PET-MAD-S 1.6 (machine-learned potential) predicts that RuRhAl2 (Pm) has an E_f of -1.0 eV per atom. PBEsol predicts that TiMn₂ intermetallic (P6₃/mmc) (ε_biax = -2.25% in the (0001) plane) has an average volume per atom of 12 Å^3/atom. Measurements on unstrained TiMn2 (P63/mmc) find a volume of 13.27 Å³/atom (diffraction). HSE06 predicts that a 2D sheet of ordered Bi₂Se₁.₅Te₁.₅ (in the Bi₄S₃Te₃ lattice) has a computed Eg^dir of 1.844 eV. PBEsol gives Na6S5O (P3) (-1% uniaxial strain along [1-100]) a lattice parameter a of 7.442 angstrom, a length of lattice vector c of 5.314 angstrom, a D_calc of 2.033 g/cm3, an average distance from each atom to its closest neighbor of 2.262 angstrom, a minimum first-shell distance around O of 1.717 angstrom and a longest O bond length in the first coordination shell of 1.717 angstrom. PBE gives Si₂GeO₆ (C222) (+2% uniaxial strain parallel to [100]) an electron effective mass m* of 0.54 m_e. SCAN gives alpha-hexaboron monoxide (-1.5% uniaxial strain parallel to [0001]) an electron effective mass m* of 0.34 m_e. PBEsol predicts that Mg₄SnSiO₈ (F4̄3m) has a static dielectric constant ε0 of 10. PBE+D3(BJ) predicts that ZrSSe (P3m1) has a G_Hill of 26.71 GPa, a Young's modulus (Voigt–Reuss–Hill average) of 64.91 GPa, an elastic tensor component C11 of 123.3 GPa, an elastic tensor component C12 of 25.18 GPa and an elastic tensor component C13 of 9.50 GPa. HSE06 predicts that a 2D sheet of CrCl₃ (chromic chloride) (both in-plane lattice constants changed by -1.5%) has a max. atomic spin moment ms of 2.737 Bohr magnetons. PET-OMat-S (machine-learned potential) gives ordered HgS₀.₅Te₀.₅ (P3m1) (ε_biax = +1% in the (0001) plane) an E_strain of 1.293 meV atom⁻¹ and a mean in-plane stress σ∥ (positive = tensile) of 0.648 GPa. MACE-MPA-0 (machine-learned potential) gives In4AlP2Sb3 (R3m) (+0.75% biaxial strain in the (0001) plane) an average volume per atom of 31 Å^3/atom. SevenNet-l3i5+D3(BJ) (machine-learned potential) gives Cu2InAlS4 (I-4) an E_f of -0.7 eV per atom. PBE gives ruthenium platinum sulfide (RuPtS₄) (Cmmm) (6 GPa) an average volume per atom of 18 Å^3/atom. HSE06@PBE predicts that CsRbSnBr₂Cl₄ (I4̄m2) (under +1.5% shear between [100] and [001]) has a computed band gap of 3.2 eV. LDA gives CuFeSe₂ (copper iron diselenide) (P3m1) (ε_biax = -0.75% in the (0001) plane) a magnetic moment per atom of 0.9 Bohr magnetons per atom. PBE gives Heusler Co2MnGa (Fm-3m) (-1.5% uniaxial strain along [110]) a D_calc of 8.675 g/cm3, an average distance from each atom to its closest neighbor of 2.461 angstrom, a minimum first-shell distance around Ga of 2.461 angstrom, a longest Ga bond length in the first coordination shell of 2.480 angstrom and a strain averaged over the two transverse directions of 0.477 %.